First-principles data

Q: What does r²SCAN+rVV10 give for Zn₂NiSi (space group P6₃/mmc)?
A: The formation energy per atom is -0.20 eV/atom.

Q: What does r²SCAN+SOC give for Cu3P2 (space group P-4m2)?
A: The formation energy per atom is 0.05 eV/atom.

Task: estimate the AM05 result for MoTa2W3 (space group P4/mmm) (remark: doubtful: it includes the strain energy of another functional's geometry).
Answer: formation energy per atom -0.10 eV/atom

Task: estimate the MS2 result for CaFe₂Si₂N (space group I4/mmm) (remark: doubtful: it includes the strain energy of another functional's geometry).
Answer: formation energy per atom -0.55 eV/atom

Q: What does SCAN+rVV10 give for LaPtAlSi₂ (space group I4mm)?
A: The formation energy per atom is -0.98 eV/atom.

Task: estimate the MACE-MPA-0 (machine-learned potential) result for TaNb3 (space group Cmcm).
Answer: formation energy per atom 0.00 eV/atom

Task: estimate the DFT-r2SCAN result for Cd₄SnSe₅ (space group Imm2).
Answer: formation energy per atom -0.62 eV/atom

Task: estimate the revTPSS result for potassium metatantalate (space group R3̄) (remark: doubtful: it includes the strain energy of another functional's geometry).
Answer: formation energy per atom -2.59 eV/atom
Experimentally, KTaO3 (perovskite, Pm-3m) has a formation enthalpy of -1408 kJ/mol (powder, calorimetry).